First-principles data

compound, symmetry, system, expt., method, cell volume per atom [Å³/atom]
eta-TiNi3, P63/mmc, -, volume = 11.67 Å³/atom (diffraction), DFT-PBE, 12
AlCsF6Mn, "Imma, No. 74", -, -, r2SCAN+U, 15
BC2N, "Pmmn, No. 59", -, -, r2SCANh, 9
SSeTeY2, "R3m, No. 160", -, -, r2SCAN+rVV10, 29
F12Mn2Sn, "R-3, No. 148", -, -, r2SCAN+U, 13
Li3BO3, R3m, -, Li3BO3 (P21/c): volume = 8.74 Å³/atom (diffraction), DFT-PBE, 9
Ba2Sn, Pnma, -, -, DFT-PBE, 45
Be3Co4P, "I4/mmm, No. 139", -, -, DFT-r2SCAN, 9
OTe2Ti2, "I4/mmm, No. 139", -, -, DFT-r2SCAN, 23
Cs2TlSrBr5, P-1, -, -, DFT-r2SCAN, 48
Li4CuCl5, P2/m, -, -, DFT-PBEsol, 17
LaMnPt, "Pnma, No. 62", -, -, DFT-PBEsol, 21
NNb2, "Pnnm, No. 58", no spin, -, DFT-r2SCAN, 13
BaCu2O3, Cmmm, -, -, r2SCAN+rVV10, 15
Ga3LaRu2, "P6/mmm, No. 191", -, -, DFT-r2SCAN, 18
C2CsN3, "P1, No. 1", -, -, DFT-PBEsol, 16
B8CrZr, "Pmmm, No. 47", -, -, DFT-r2SCAN, 9
Be4FeMn2Ni, "P4/mmm, No. 123", -, -, DFT-r2SCAN, 10
AcMgO6RaTa, "P2_1/m, No. 11", -, -, DFT-r2SCAN, 14
INO3, "P-1, No. 2", -, -, r2SCAN+rVV10, 18
CaAlBO4, I-4, -, CaAlBO4 (Ccc2): volume = 12.89 Å³/atom (diffraction), DFT-r2SCAN, 12
HfO2, P63/mmc, -, HfO2 (P21/c): volume = 11.53 Å³/atom (diffraction), DFT-r2SCAN, 10
CaF5Ti, "C2/c, No. 15", -, "volume = 14.94 Å³/atom (293 K, diffraction)", r2SCAN+U, 15
AsBeHf2Ru4, "P4/mmm, No. 123", -, -, DFT-r2SCAN, 15